DFT results

Experimentally, B2O3 (P3121) has a volume of 9.05 Å³/atom (diffraction). When boron oxide-I is calculated with PBE0, the volume per atom is 9.5 Å³ per atom.

When rhombohedral Ba2LaBiNi2Ru2O12 in R-3 is calculated with r2SCAN, the volume per atom is 12.5 Å³ per atom.

When hexagonal WRu in P6_3/mmc (non-spin-polarized) is calculated with r2SCAN, the volume per atom is 14.7 Å³ per atom.

We ran HSE06 on tetragonal Cu2RhIrRe2S8 in I-4 and found that its volume per atom is 16.6 Å³ per atom.

Measurements on SiO2 (P3221) find a volume of 12.56 Å³/atom (diffraction). We ran r2SCAN+rVV10 on SiO2 in C2 and found that its volume per atom is 17.0 Å³ per atom.

When hexagonal Na2FeSc3O7 in P6_3/mmc is calculated with r2SCAN+U, the volume per atom is 11.6 Å³ per atom.

We ran r2SCAN+rVV10 on triclinic LaP2O6F in P-1 and found that its volume per atom is 13.7 Å³ per atom.

When monoclinic ScVMoO7 in P2_1/c is calculated with r2SCAN+rVV10, the volume per atom is 14.9 Å³ per atom.